Computed values

According to PBE, tetragonal Mn2RhCo5B2 [P4/mbm, no. 127] has a net spin moment of 1.2 μ_B/atom. At the r2SCAN+rVV10 level, matlockite-type BaHCl shows a V/N of 23 Å^3/atom. Experimentally, it has a volume of 23.29 Å³/atom (diffraction). At the PBE+D3(BJ) level, monoclinic Bi4Sb2Te9 [C2/m, no. 12] (uniaxial [010] strain of -3%) shows a lattice parameter along the a axis of 20.49 angstrom, a length of lattice vector b of 4.217 angstrom, a unit-cell parameter c of 14.49 angstrom, a D_calc of 7.568 g/cm^3, a ⟨dNN⟩ of 3.054 angstrom and a minimum first-shell distance around Te of 2.995 angstrom. At the r2SCAN level, trigonal Mo2Cr2CN3 [P3m1, no. 156] ((10-10) in-plane biaxial strain of +1.5%) (remark: doubtful) shows a computed band gap of 0.0 eV. According to PBEsol, orthorhombic W2AlN3 [Immm, no. 71] (under 8 GPa pressure) has a V/N of 9 Å^3/atom. At the r2SCAN level, YAgSi [P-62m] shows a DOS near EF (about ±0.2 eV) of 0.127 states/eV per atom, a Hill shear modulus of 59.46 GPa, a Young's modulus (Voigt–Reuss–Hill average) of 147.4 GPa, a c11 of 160.6 GPa, a c12 of 50.76 GPa and a c13 of 64.61 GPa. At the r2SCAN level, NaBe2BO3F2 [R32] (at 5 GPa) shows a lattice parameter along the a axis of 4.385 angstrom, a unit-cell parameter c of 13.92 angstrom, a D_calc of 2.962 g/cm^3, a ⟨dNN⟩ of 1.558 angstrom and an avg. NN distance at the Na site (6 neighbors) of 2.542 angstrom. At the TPSS level, cubic Na2TaNbSe6 [Fm-3m, no. 225] (under 4 GPa pressure) shows a computed band gap of 0.0 eV.